First-principles data

ordered Sn1.5Ge0.5C (I-4m2), neutral C monovacancy (V_C), 30-atom cell, chemical potentials of the pure elements by DFT (LDA) → ΔEf -1.4 eV
TaW6(010) surface (Fmmm), 4.5 Å thick layer by DFT (r2SCAN) → mean nearest-neighbour (NN) spacing 2.605 Å, slab thickness d between the centres of the outermost atoms 2.332 Å, smallest interatomic separation 2.554 Å
NbSnS4, Al substituting for Sn in a sheet, 16.7% Al by DFT-PBEsol (remark: doubtful) → near-Fermi-level density of states (DOS, window half-width ≈ 0.4 eV) 0.290 states/eV per atom
HfNbC2 (R-3m), (11-20) surface, 9.7 Å film by DFT-PBE → WF 3.6 eV
Rh2CoCu3Ni2 (Fmm2) by DFT-PBE → magnetic moment per atom 0.5 μ_B/atom
AgTlSe(010) surface (Pnma), 9.4 Å thick layer by DFT-PBE → mean nearest-neighbour (NN) spacing 2.776 Å, slab thickness d between the centres of the outermost atoms 7.621 Å, smallest interatomic separation 2.511 Å
anti-CdI2-type Ti2O(10-11) surface, 11.4 Å thick layer by DFT-PBE → specific surface energy 1.6 J/m²
InMo (Pm-3m) by PET-OMat-S (machine-learned potential) → mean atomic volume 18 Å³/atom
zinc-blende CdTe (F-43m), (110) surface, 18.4 Å film by PBEsol+D3 → IP 5.3 eV [experiment: ionisation energy = 5.78 eV ((110) face)]
FeCoB2(100) surface (Pmn2_1), 9.0 Å thick layer by DFT-PBEsol → magnetic moment per atom 0.3 μ_B/atom
ScBi2FeO6 (R3), neutral Fe-on-Bi antisite (site 2 of 2), 30-atom cell by PBE0 (remark: not the ground state) → calculated largest gap near EF 3.509 eV, calculated HOMO-LUMO energy gap ΔEHL 3.509 eV, net spin magnetization integrated over the cell 20 μ_B, maximum local spin moment 4.209 μ_B
ScSbSe2Te (R3m), two-dimensional crystal, layer count 1 by hybrid DFT (HSE06) (remark: doubtful) → IP 4.9 eV
bulk Janus 3R-MoSSe, two-dimensional crystal, layer count 1 by r²SCAN+rVV10 (remark: doubtful) → electron affinity χ 4.4 eV
GeSi2C2Sn (P3m1), neutral Sn monovacancy (V_Sn), calculated in a cell of 24 atoms by DFT (r2SCAN) → near-Fermi-level density of states (DOS, window half-width ≈ 0.4 eV) 0.241 states/eV per atom
body-centered tetragonal Sn(110) surface (I4/mmm), 20.1 Å thick layer by DFT (LDA) (remark: doubtful) → specific surface energy 0.5 J/m² [experiment: Sn (I41/amd): mean surface energy = 0.685 J/m² (in Sn vapour, wire stretching)]
Bi6Sb2SeSTe10 (P1) by PET-OMat-S+D3(BJ) (machine-learned potential) → K0 34 GPa
matlockite-type PbFBr(100) surface, 6.2 Å thick layer by HSE06@PBE → IP 6.5 eV
zinc-blende ZnSe (F-43m), (110) surface, 18.3 Å film by DFT (LDA) → electron affinity χ 4.6 eV [experiment: electron affinity = 4.12 eV ((110) face, photoemission ionisation energy minus band gap)]
CoNi3Si4 (Pm), neutral antisite Co on the Si sublattice (Co_Si) (site 1 of 4), calculated in a cell of 32 atoms by DFT (r2SCAN) → near-Fermi-level density of states (DOS, window half-width ≈ 0.4 eV) 0.321 states/eV per atom, spin polarization near EF -11.07 %, net spin magnetization integrated over the cell 2.434 μ_B, maximum local spin moment 1.886 μ_B
CdZn3S2Se2 (P3m1), P substituting for Se (next to 1 Cd and 3 Zn), 25% P by DFT (r2SCAN) (remark: doubtful) → calculated largest gap near EF 0.955 eV
InGa3Te2Se2 (P3m1) by DFT (LDA) (remark: doubtful: it includes the strain energy of another functional's geometry) → enthalpy of formation -0.4 eV per atom
Zn3CdO4 (Pm-3m) by DFT-PBE (remark: doubtful: the cell and its end members may not have kept one structure) → ΔE_mix vs. Fm-3m CdO and Fm-3m ZnO 87.98 meV/atom
Ga5AlP6 (P3m1), Sn substituting for Ga (Sn_Ga) (site 1 of 5), x_Sn = 20% by PW91 (remark: doubtful) → net spin magnetization integrated over the cell 0.312 μ_B, maximum local spin moment 0.047 μ_B
CdSnP2 (R3m), Sb substituting for Cd (Sb_Cd), 1 out of 7 by PBE+D3(BJ) → near-Fermi-level density of states (DOS, window half-width ≈ 0.4 eV) 0.175 states/eV per atom